DFT results

KAgSe2 (space group Pmmm)
functional: r2SCAN+rVV10
volume: 28.5 Å³ per atom

SiH (space group P-3m1)
functional: r2SCAN+rVV10
volume: 16.2 Å³ per atom
experiment: volume = 17.15 Å³/atom (diffraction)

Nd2Cu2Hg (space group Cmmm)
functional: DFT (r2SCAN)
volume: 22.6 Å³ per atom

CuMnP2Se6 (space group C2)
functional: r2SCAN+rVV10
volume: 22.6 Å³ per atom

Mg14ZnMnO16 (space group P4/mmm)
functional: r2SCAN+U
volume: 9.4 Å³ per atom

ZrSeS (space group P21/m)
functional: r2SCAN+rVV10
volume: 24.4 Å³ per atom

HgAs2O6 (space group P-31m)
functional: DFT (r2SCAN)
volume: 11.5 Å³ per atom
experiment: volume = 11.28 Å³/atom (293 K, diffraction)

Ni5Ir3 (space group Cmmm)
functional: DFT (PBEsol)
volume: 11.8 Å³ per atom

P4N4F8 (space group P21/c)
functional: r2SCAN+rVV10
volume: 13.4 Å³ per atom
experiment: volume = 15.58 Å³/atom (diffraction)

antifluorite dirubidium telluride
functional: DFT (r2SCAN)
volume: 52.1 Å³ per atom

Zr4ZnGa3 (space group Pmm2)
functional: DFT (r2SCAN)
volume: 19.2 Å³ per atom

BiGaO4 (space group Cmmm)
functional: hybrid DFT (HSE06)
volume: 11.6 Å³ per atom